Simulation summary

| compound | symmetry | system | method | remark | cell volume per atom [Å^3/atom] | experiment |
|---|---|---|---|---|---|---|
| WTaMo4 | Cmmm | - | r²SCAN+SOC | - | 16.0 | - |
| Ga2Mn2La | I4/mmm | - | PET-OMat-S (machine-learned potential) | not the ground state | 19.6 | - |
| Cu2LiKBr4 | I222 | - | vdW-DF3-opt2 | - | 26.5 | - |
| Sn3PbSe4 | Cmmm | - | PBEsol | - | 26.8 | - |
| Ba2LaNbO6 | C2/m | +2% uniaxial strain along [010] | r²SCAN+D3(BJ) | - | 16.2 | unstrained Ba2LaNbO6 (C2/m): volume = 16.10 Å³/atom (diffraction) |
| Pd5Mg | Cmmm | +1.2% (001) biaxial strain | AM05 | - | 14.7 | - |
| Ag2KCsO4 | C2 | - | HISS+SOC | - | 23.2 | - |
| AlGaIn2P4 | P3m1 | P = 8 GPa | PBEsol+SOC | - | 20.8 | - |
| NbS | P-6m2 | +1% biaxial strain in the (10-10) plane | rev-vdW-DF2 | - | 15.9 | unstrained NbS (P-6m2): volume = 15.55 Å³/atom (diffraction) |
| SnCaSSe | Pmm2 | - | PBEsol | - | 24.6 | - |
| Al5As2Sb3 | I-4m2 | -2% (001) biaxial strain | PET-OMAD-S+D3(BJ) (machine-learned potential) | - | 25.2 | - |
| tin monotelluride | P3m1 | - | rVV10 | - | 36.8 | SnTe (Fm-3m): volume = 31.11 Å³/atom (diffraction) |
| Pt2CdZnMg2O8 | Imm2 | - | mBEEF | - | 11.7 | - |
| Sn2AgTi6 | P-62m | - | optB86b-vdW | - | 18.2 | - |
| Zn2BeS3 | P3m1 | P = 1 GPa | HSE06 | - | 17.8 | - |
| Zn3Mg2Ca | P4/mmm | - | optPBE-vdW | - | 20.2 | - |
| La3AlS | Pm-3m | - | PBEsol | - | 31.7 | - |
| In2SbBi | P-4m2 | - | PET-MAD-S 1.6+D3(BJ) (machine-learned potential) | - | 36.0 | - |
| Rh2Pd | I4/mmm | - | PBEsol | - | 13.9 | - |
| Ti2YN3 | I4/mmm | P = 1.5 GPa | r2SCAN | - | 11.2 | - |
| Ca4O3 | P-43m | - | PBEsol | - | 20.8 | - |
| Hg2MgS3 | Cm | - | PET-OMat-S (machine-learned potential) | - | 25.6 | - |
| Ge3PbC4 | Pm | - | r2SCAN | - | 15.3 | - |
| divanadium hydride | I41/amd | - | r2SCAN | - | 9.5 | - |